| compound | symmetry | system | observed | method | remark | result |
|---|---|---|---|---|---|---|
| Y3Sc4AlN8 | P2 | neutral Sc-on-Y antisite (site 3 of 3), 32-atom cell, from the pure elements | - | PET-OMat-S (machine-learned potential) | - | formation energy -0.56 eV |
| Li2NiO2 | P-3m1 | (0001) surface plane, 14.8 Å thin film | - | DFT (PBEsol) | - | CBM depth below vacuum 1.24 eV |
| FePtSb2Zr2 | I-42d | Ru replacing Fe, sublattice concentration 1/4 | - | BLYP | doubtful: it includes the strain energy of another functional's geometry | ΔE_sub -0.76 eV |
| Sc2SnZn2 | P4/mbm | neutral Sn vacancy, periodic cell with 30 atoms | - | HSE12s | - | density of states N(E) averaged over approximately EF ± 0.4 eV 0.427 states/eV per atom |
| La2O6U | P-3m1 | - | - | r2SCAN+rVV10 | - | formation energy -3.65 eV/atom |
| In2Rh2Zn | P4/mbm | neutral In vacancy, periodic cell with 30 atoms | - | DFT-LDA | - | density of states N(E) averaged over approximately EF ± 0.4 eV 0.366 states/eV per atom |
| CoTi5 | P63/mmc | - | - | BEEF-vdW | - | density of states N(E) averaged over approximately EF ± 0.4 eV 1.239 states/eV per atom |
| SnGeTe3 | P-31m | sheet, 3 layers | - | r2SCAN+rVV10 | - | density of states N(E) averaged over approximately EF ± 0.2 eV 0.342 states/eV per atom |
| BeCu2GeTe4 | I-4 | neutral F interstitial, periodic cell with 40 atoms | - | HSE06 hybrid DFT | - | calculated largest spacing between adjacent energy levels near the Fermi level 0.640 eV; calculated energy gap between occupied and unoccupied states 0.000 eV |
| Fr2Na3Br5 | C2/m | (010) surface, 7.0 Å film | - | HSE06 hybrid DFT | - | calculated direct gap Eg,dir 4.522 eV |
| CoCuIn | Cmcm | - | - | HSE12s | - | density of states N(E) averaged over approximately EF ± 0.4 eV 0.272 states/eV per atom; largest on-site spin moment 2.030 μB |
| La4PtS2Se | P2/m | I replacing Se, sublattice concentration 1/4 | - | DFT-LDA | doubtful: it includes the strain energy of another functional's geometry | ΔE_sub 1.35 eV |
| Al5CoCuPt | P4mm | (110) surface plane, 10.0 Å thin film | - | HSE12s | - | magnetization M 0.17 μB/atom |
| orthorhombic AgGaSe2 | - | - | AgGaSe2 (I-42d): volume = 24.42 Å³/atom (diffraction) | DFT (PBEsol) | - | volume per atom 24.3 Å³ per atom |
| Ir3Mn | Pm-3m | - | - | HSE06 hybrid DFT | - | density of states N(E) averaged over approximately EF ± 0.2 eV 0.703 states/eV per atom; spin polarisation near the Fermi level 38.88 %; largest on-site spin moment 4.000 μB |
| Br2Ti | C2/m | neutral interstitial Ti, Ti-rich case, periodic cell with 36 atoms | - | HSE06+D3(BJ) | doubtful: it includes the strain energy of another functional's geometry | formation energy -1.13 eV |